Calculated properties

When ZrLiNO (P$\bar{6}$m2) is calculated with PBEsol, the lowest optical phonon at the zone centre (negative if imaginary) is 229.0 cm⁻¹, the mean electronic relative permittivity is 5.706 and the long-wavelength refractive index (mean over directions) is 2.389.

When indium monosulfide (P$\bar{6}$m2) is calculated with LDA, the computed smallest direct gap is 0.544 eV. Experiment gives InS (Pnnm) a smallest direct gap of 2.44 eV (single crystal, 300 K, optical measurements).

When LaH$_{2}$I (P$\bar{3}$m1) is calculated with r²SCAN+rVV10+SOC, the mean electron mass is 0.95 m_e.

When Hg$_{2}$PbSeTe$_{2}$ (P3m1) is calculated with rVV10, the density of states within about 0.2 eV of the Fermi level is 0.371 states/eV per atom.

When niobium nitride (R3m) is calculated with r2SCAN, the volume is 10.8 Å³/atom. Experimentally, NbN (Fm-3m) has a volume of 10.52 Å³/atom (diffraction).

When MgO2 (Pa-3) (-3% uniaxial strain along [001]) is calculated with r2SCAN, the lowest optical phonon at the zone centre (negative if imaginary) is 222.2 cm⁻¹.

When Zn$_{3}$Cu$_{2}$Nb (P4/mmm) is calculated with r2SCAN, the volume is 13.6 Å³/atom.

We ran EAM (force field) on Ti4FeNi (P4/mmm) and found that its volume is 15.2 Å³/atom.

When NbVAu2 (P4/mmm) (-0.75% biaxial strain in the (110) plane) is calculated with PBEsol, the density of states within about 0.2 eV of the Fermi level is 1.101 states/eV per atom, the mean Fermi velocity is 3.511 10⁵ m/s, the energy relative to the unstrained cell is 1.894 meV/atom and the mean in-plane stress, positive in tension is -2.224 GPa.

We ran rVV10 on WHfS$_{2}$Te$_{2}$ (P$\bar{6}$m2) and found that its bulk modulus is 43 GPa.

We ran vdW-DF-cx on Pb$_{2}$HgI$_{2}$Cl$_{2}$ (Cm) and found that its computed band gap is 1.74 eV.

When wurtzite-stannite ZnAg$_{2}$SiS$_{4}$ (+2% isotropic strain within the (001) plane) is calculated with r2SCAN (remark: without LO-TO splitting), the top optical phonon is 518 cm-1.

We ran PET-OMat-S (machine-learned potential) on ZnPdSrBa (R3m) (remark: without LO-TO splitting) and found that its top optical phonon is 161 cm-1.

We ran MACE-MPA-0 (machine-learned potential) on CdGeO3 (R-3c) and found that its volume is 10.8 Å³/atom. When CdGeO3 (C2/c) is measured, the volume is 13.41 Å³/atom (diffraction).

When ZrNi2Si2 (I4/mmm) (-1.2% biaxial strain in the (001) plane) is calculated with SevenNet-l3i5 (machine-learned potential), the energy relative to the unstrained cell is 2.586 meV/atom and the mean in-plane stress, positive in tension is -2.561 GPa.

We ran PBEsol on Sr$_{2}$H$_{2}$BrI (P4mm) and found that its bulk modulus is 29 GPa.

When Hf2CAs (R3m) is calculated with PET-MAD-S 1.6 (machine-learned potential), the elastic constant C44 is 135.0 GPa, the Poisson's ratio (Hill average) is 0.205, the longitudinal speed of sound in a polycrystal is 5.153 km/s, the transverse speed of sound in a polycrystal is 3.139 km/s and the elastic Debye temperature is 412.3 K.

When La3BiO3 (C2/m) is calculated with SevenNet-l3i5+D3(BJ) (machine-learned potential), the volume is 22.4 Å³/atom.

We ran r²SCANh on kesterite ZnAg$_{2}$SiSe$_{4}$ and found that its volume is 24.1 Å³/atom.

When RbCrS2 (R3m) is calculated with MS-B86bl, the net moment is 0.75 μB/atom.

When Ga$_{4}$InSb$_{5}$ (I$\bar{4}$m2) is calculated with PBEsol, the bulk modulus is 49 GPa.

When VLiF$_{6}$ (C2/m) is calculated with PBEsol, the static permittivity is 8.0.

When AlGa$_{4}$P$_{2}$As$_{3}$ (R3m) is calculated with r2SCAN (remark: without LO-TO splitting), the top optical phonon is 418 cm-1.

When Li$_{3}$FrS$_{2}$ (P$\bar{3}$m1) is calculated with DD-RSH-CAM+SOC, the computed smallest direct gap is 5.271 eV.

We ran TASK on AgScBaS$_{2}$Se (Cmcm) and found that its hole mass (harmonic mean over directions) is 0.664 m_e.

We ran r2SCAN on ScGd$_{3}$N (Pm$\bar{3}$m) and found that its elastic constant C44 is 50.27 GPa, its largest spin moment on one atom is 7.215 μB, its Poisson's ratio (Hill average) is 0.252, its longitudinal speed of sound in a polycrystal is 4.199 km/s, its transverse speed of sound in a polycrystal is 2.417 km/s and its elastic Debye temperature is 274.5 K.

We ran r²SCAN+D3(BJ)-ATM on Cd$_{3}$ZnBa$_{2}$O$_{6}$ (C2) (remark: doubtful: the cell and its end members may not have kept one structure) and found that its energy of mixing from BaZn2O3 and BaCd2O3 in the Immm structure is 15.83 meV/atom.

When Sr$_{3}$NF$_{3}$ (Pm$\bar{3}$m) is calculated with LDA, the bulk modulus is 73 GPa.

We ran HSE06 on CoSnO2 (P63/mmc) and found that its energy of formation is -1.01 eV/atom.

We ran rSCAN on CrY$_{2}$N (R$\bar{3}$m) and found that its density of states within about 0.2 eV of the Fermi level is 0.521 states/eV per atom, its mean Fermi velocity is 3.214 10⁵ m/s, its spin polarisation near the Fermi level is 13.15 % and its largest spin moment on one atom is 3.954 μB.

When alpha-bismuth selenide is calculated with LDA, the volume is 27.2 Å³/atom. Measurements on it find a volume of 28.38 Å³/atom (diffraction).

We ran vdW-DF3-opt2 on Cu$_{2}$Au$_{2}$ZrScMg$_{2}$ (P$\bar{4}$m2) and found that its energy of formation is -0.46 eV/atom.